{"formula": "C4 Hf1 Nb2 V1", "sg": "I4/mmm", "xc": "optPBE-vdW", "mean density of states in a window of roughly ±0.2 eV centred on E_F [states/eV per atom]": 0.404}
{"formula": "Cu4 In1 Te8 Tl3", "sg": "C2", "xc": "DFT-HSE06", "computed band gap E_g [eV]": 0.17}
{"formula": "(110)-oriented Mo5 V4 surface", "sg": "C2/m", "case": "3.7 Å film", "xc": "DFT-r2SCAN", "mean density of states in a window of roughly ±0.2 eV centred on E_F [states/eV per atom]": 1.142}
{"formula": "Na4Ta3NbSe6Te2", "sg": "Cm", "xc": "DFT-PBEsol", "average bond length from Nb to its 6 closest atoms [Å]": 2.620, "average bond length from Ta to its 6 closest atoms [Å]": 2.660}
{"formula": "MnAl", "sg": "P4/mmm", "case": "Bi substituting for Mn, 25% Bi", "xc": "PBEsol+DMFT", "largest long-lived d-shell local moment in the paramagnetic state [Bohr magnetons]": 2.775, "largest instantaneous d-shell moment m_inst [Bohr magnetons]": 3.131}
{"formula": "TiTa2Ru4Al", "sg": "R-3m", "case": "(11-20) surface, 10.9 Å film", "xc": "DFT-PBEsol", "mean density of states in a window of roughly ±0.2 eV centred on E_F [states/eV per atom]": 0.522}
{"formula": "Al8 Fe5", "sg": "I4̄3m", "case": "mercury on the aluminum site (HgAl) (11-fold site), 1 in 16", "xc": "DFT-PBEsol", "mean density of states in a window of roughly ±0.4 eV centred on E_F [states/eV per atom]": 0.540, "spin polarisation of the electronic states near the Fermi level [%]": -45.14, "total spin magnetic moment of the cell [Bohr magnetons]": 15.07, "highest spin magnetic moment among all atomic sites [Bohr magnetons]": 1.879}
{"formula": "TaNbC", "sg": "P3m1", "xc": "DFT-r2SCAN", "enthalpy of formation [eV/atom]": -0.68}
{"formula": "Mn2ZrWO8", "sg": "Cmmm", "case": "(100) surface, 9.7 Å film", "xc": "optB88-vdW", "remark": "not the ground state; doubtful: it includes the strain energy of another functional's geometry", "surface formation energy [J/m²]": 1.42}
{"formula": "Ru2Co3Ni", "sg": "Pm", "xc": "GAM", "mean density of states in a window of roughly ±0.4 eV centred on E_F [states/eV per atom]": 1.181, "spin polarisation of the electronic states near the Fermi level [%]": -30.06, "highest spin magnetic moment among all atomic sites [Bohr magnetons]": 1.891}
{"formula": "(001)-oriented Hf1 O4 V1 surface", "sg": "P2₁/c", "case": "9.7 Å film", "xc": "DFT-HSE06", "computed band gap E_g [eV]": 2.28}
{"formula": "Ga2 In2 P1 Sb3", "sg": "Amm2", "case": "germanium on the gallium site (GeGa) (next to 4 Sb), 1 in 8", "xc": "DFT-PBEsol", "substitution energy E_sub [eV]": 0.66}
{"formula": "Ba1 Cu2 O2", "sg": "I4₁/amd", "case": "arsenic on the oxygen site (AsO), 1 in 12", "xc": "r2SCAN+D4", "total spin magnetic moment of the cell [Bohr magnetons]": 1, "highest spin magnetic moment among all atomic sites [Bohr magnetons]": 0.184}
{"formula": "Ni2 Ti3 Zr2", "sg": "C2/m", "xc": "DFT-HSE06", "computed band gap E_g [eV]": 0.00}
{"formula": "Al1 As1 In1 Sb1", "sg": "Pmn2₁", "xc": "DFT-r2SCAN", "enthalpy of formation [eV/atom]": -0.35}
{"formula": "SrAu3Ga", "sg": "P4/nmm", "xc": "DFT-HSE06", "computed band gap E_g [eV]": 0.00}
{"formula": "Au2 Ba2 Sc2 Se1 Te5", "sg": "Pm", "xc": "PET-MAD-S 1.6 (machine-learned potential)", "B_0 [GPa]": 38}
{"formula": "Al2 Ca1 Zn4", "sg": "I4/mmm", "case": "neutral zinc vacancy (VZn), 28-atom cell, from the pure elements", "xc": "DFT-HSE06", "remark": "doubtful: it includes the strain energy of another functional's geometry", "E_form [eV]": -0.02}
{"formula": "zirconium carbosulfide MAX phase", "xc": "DFT-r2SCAN", "unit cell dimension a [Å]": 3.428, "lattice parameter c [Å]": 12.20, "observed": "a = 3.41, c = 12.148 Å (powder XRD)"}
{"formula": "Cs2Pd2CoS4", "sg": "Fmmm", "xc": "LDA+U", "highest spin magnetic moment among all atomic sites [Bohr magnetons]": 1.044}
{"formula": "Au3 Ba1 Si1", "sg": "P4/nmm", "xc": "SOGGA", "mean density of states in a window of roughly ±0.4 eV centred on E_F [states/eV per atom]": 0.429}
{"formula": "Cl3 N1 Y2", "sg": "Pbcn", "case": "neutral chlorine vacancy (VCl) (3-fold site), 24-atom cell, from the pure elements", "xc": "DFT-PBEsol", "E_form [eV]": 4.24}
{"formula": "Zn4STe3", "sg": "I-42m", "case": "(100) surface, 8.8 Å film", "xc": "DFT-HSE06", "computed band gap E_g [eV]": 1.43}
{"formula": "Se3 Te1 Ti1 Zr1", "sg": "Pm", "case": "neutral antisite tellurium on the selenium sublattice (TeSe) (site 4 of 6), 24-atom cell", "xc": "rVV10", "mean density of states in a window of roughly ±0.4 eV centred on E_F [states/eV per atom]": 0.389}
{"formula": "Ba2LaRuS5O", "sg": "I4mm", "xc": "HISS", "remark": "not the ground state; doubtful", "computed band gap E_g [eV]": 0.73}
{"formula": "MgCu2SnTe4", "sg": "P-42m", "xc": "HISS", "remark": "doubtful: the average over energy may be far from the value at the Fermi level itself, and can even change the other way", "mean density of states in a window of roughly ±0.4 eV centred on E_F [states/eV per atom]": 0.061}
{"formula": "NbCo3", "sg": "Fmmm", "xc": "DFT-PBEsol", "average volume per atom [A^3/atom]": 11.7}
{"formula": "MgSnP", "sg": "R-3m", "case": "(10-11) surface, 7.6 Å film", "xc": "rVV10", "electron work function [eV]": 4.27}
{"formula": "ScNi5", "sg": "P6/mmm", "xc": "WC", "mean density of states in a window of roughly ±0.4 eV centred on E_F [states/eV per atom]": 1.204, "spin polarisation of the electronic states near the Fermi level [%]": -9.16, "highest spin magnetic moment among all atomic sites [Bohr magnetons]": 0.146}
{"formula": "Al1 In3 N8 Sc4", "sg": "R3m", "case": "neutral scandium vacancy (VSc) (site 2 of 4), 48-atom cell", "xc": "DFT-r2SCAN", "remark": "doubtful: the moment doesn't fit the electron count, so bands are partly filled on this k-mesh", "total spin magnetic moment of the cell [Bohr magnetons]": 1.864, "highest spin magnetic moment among all atomic sites [Bohr magnetons]": 0.450}
{"formula": "PuRh3", "sg": "Pm-3m", "case": "(111) surface, 9.1 Å film", "xc": "DFT-PBEsol", "electron work function [eV]": 4.10}
{"formula": "O6 Rb1 Sc1 Se2", "sg": "P6₃mc", "case": "sulfur on the oxygen site (SO) (4-fold site), 1 in 24", "xc": "SevenNet-l3i5+D3(BJ) (machine-learned potential)", "substitution energy E_sub [eV]": 2.54}